DFT results

Pd2AuAgSn4 [P-3m1], +1.5% uniaxial strain along [0001] | HSE12 | mean atomic volume 21.4 Å^3/atom
InTlH6 [Fm-3m] | DFT-LDA | mean atomic volume 14.2 Å^3/atom
Si2S3 [P-31m] | r2SCAN+rVV10 | mean atomic volume 19.2 Å^3/atom
cobalt scandium oxide (CoSc2O) [R-3m], -3% strain applied along the [0001] axis | DFT (PBEsol) | mean atomic volume 13.1 Å^3/atom
alpha-carbon tetrafluoride [C2/c], under an applied pressure of 6 GPa | SevenNet-0+D3(BJ) (machine-learned potential) | mean atomic volume 10.4 Å^3/atom [experimental value: CF4 (C2/c) at ambient pressure: volume = 13.32 Å³/atom (diffraction)]
IrBaSiO6 [P312] | SevenNet-l3i5 (machine-learned potential) | mean atomic volume 14.2 Å^3/atom
VW2Se6 [P-31m] | BEEF-vdW | mean atomic volume 22.4 Å^3/atom
intermetallic Ti4WIn3 [P4/mmm] | DFT (PBEsol) | mean atomic volume 17.8 Å^3/atom
intermetallic Cu3Fe2Co [Pm], under an applied pressure of 2 GPa | DFT (PBEsol) | mean atomic volume 11.1 Å^3/atom
antiferrodistortive strontium titanate, (110) plane strained biaxially by -0.75% | SevenNet-l3i5+D3(BJ) (machine-learned potential) | mean atomic volume 11.9 Å^3/atom [experimental value: unstrained SrTiO3 (I4/mcm): volume = 11.84 Å³/atom (diffraction)]
ordered W0.5Mo0.5AsBr [P3m1] | r2SCAN+rVV10 | mean atomic volume 20.6 Å^3/atom
MgLi2SnS4 [I-42m] | DFT (PBEsol) | mean atomic volume 21.7 Å^3/atom